formula	symmetry	case	functional	result	lab value
K2LiScP2	Ibam	-	HSEsol	theoretical bandgap energy 1.97 eV	-
Co3Ga	Pm-3m	-	r2SCAN	atomic volume 11.6 Å³/atom	-
In2Sn7	R-3m	compare: mixture	PBE against the same mixture	energy above the competing phase assemblage with the Perdew-Burke-Ernzerhof functional 38 meV per atom	-
MnPdF5	P-1	-	r2SCAN	ΔEf -2.17 eV atom⁻¹	-
BiTh2ON	I-4m2	-	r2SCANh	ΔEf -2.42 eV atom⁻¹	-
In2TeSe2	I41md	-	r2SCAN+rVV10	atomic volume 33.9 Å³/atom	-
GaPO4	F-43m	-	PBE	atomic volume 19.2 Å³/atom	GaPO4 (P3121): volume 12.60 Å³/atom (173 K, diffraction)
Ge2Te3	F222	-	HSE06	theoretical Eg (direct) 1.55 eV	-